crystal	space group	system	theory	calculated energy gap [eV]	experimental value
matlockite-type bismuth oxide bromide	-	-	r²SCAN0	4.1	band gap = 2.8 eV (matlockite (PbFCl type), approximate)
CaTa2O6	Pnma	-	BLYP	3.5	CaTa2O6 (phase not stated): band gap = 4.0 eV
columbite-type calcium metaniobate	-	on the r2SCAN structure	HSE06 with spin-orbit coupling	5.3	-
Na$_2$MoO$_4$ (sodium molybdate)	No. 227	-	RPBE	4.3	optical gap = 4.57 eV (absorption edge from [F(R)hv]^2 plot, UV-Vis diffuse reflectance)
rock-salt SrSe	Fm-3m	on the r2SCAN+rVV10 structure	B3LYP	3.6	optical gap = 3.73 eV (NaCl type, 300 K, absorption edge)
γ-CuBr	F-43m	-	PBEsol	0.4	band gap = 2.94 eV (298 K)
tetragonal cadmium phosphide	-	on the r2SCAN structure	DD-RSH-CAM with spin-orbit coupling	0.6	band gap = 0.5 eV (bulk)
NaSc(SeO₃)₂	Pnma	on the r2SCAN structure	G₀W₀@PBE	6.4	optical gap = 5.5 eV (298 K, UV-vis diffuse reflectance)